When unstrained Sb2Se2Te (R3m) is measured, a = 4.112, c = 29.495 Å (diffraction).
Q: What does PBE+D3(BJ) give for Sb<sub>2</sub>Se<sub>2</sub>Te (R3m, #160) (at a (0001) biaxial strain of +3%)?
A: The lattice parameter along the a axis is 4.230 Å and the lattice parameter c is 27.68 Å.

Task: estimate the LDA result for a neutral vacancy on the Zn sublattice (V<sub>Zn</sub>) (site 1 of 2) in 4H-zinc sulfide (P6<sub>3</sub>mc, #186) (Zn-rich case, periodic cell with 32 atoms) (remark: doubtful: it includes the strain energy of another functional's geometry).
Answer: E<sub>form</sub> 4.29 eV

Task: estimate the PET-OMAD-S (machine-learned potential) result for an In<sub>6</sub>As<sub>5</sub>Sb(010) slab (Cm, #8) (thickness t = 6.5 Å).
Answer: surface energy 0.55 J/m²

Q: What does PBEsol give for a vacancy-ordered double perovskite cesium tellurium iodide(111) slab (thickness t = 20.1 Å)?
A: The ionization energy is 5.65 eV.